First-principles data

| Compound | Symmetry | Case | Functional | Remark | Theoretical E_g [eV] | expt. |
|---|---|---|---|---|---|---|
| ordered GaTe0.5Se0.5 | No. 164 | - | PBE+D3(BJ) | - | 0.39 | GaTe0.5Se0.5 (alloy, monoclinic, C2/m): band gap = 1.8 eV (nanostructure, photoluminescence) |
| BaPI | No. 9 | (010) face, 12.7 Å film | PBE0@PBE | doubtful: the cells may differ in a second way, such as a distortion that only some of them made, so their differences needn't come from the stated change | 1.29 | - |
| rutile tungsten dioxide | No. 136 | (100) face, 7.4 Å film | BLYP | - | 0.00 | - |
| Ti2InC | P63/mmc | (11-20) surface, 4.7 Å film | DFT (r2SCAN) | - | 0.00 | bulk Ti2InC (P63/mmc): band gap = 0 eV (a metal, no gap) |
| indium(III) arsenide (InAs) | - | (110) film, about 13 Å thick, with Sb for the outermost As | DFT (PBEsol) | - | 0.30 | - |
| Ba2AgSb | No. 225 | - | PBE0@PBE | - | 0.93 | - |
| lithia (Li2O) | No. 225 | - | HSE06@PBE | - | 6.61 | band gap = 8.0 eV (single crystal) |
| quartz (silicon dioxide) | No. 154 | - | RPBE | - | 5.88 | band gap = 9.0 eV (quartz, approximate) |
| ordered InTe0.5Se0.5 | - | sheet | hybrid DFT (HSE06) | - | 1.94 | - |
| ordered Cs0.5K1.5PbO3 | No. 6 | - | HSE03 | - | 2.53 | - |
| Na2LiSbO4 | No. 187 | (11-20) face, 9.0 Å film | DFT (PBE) | - | 0.00 | - |
| TaNb2VO8 | No. 21 | - | DFT (PBE) | - | 0.00 | - |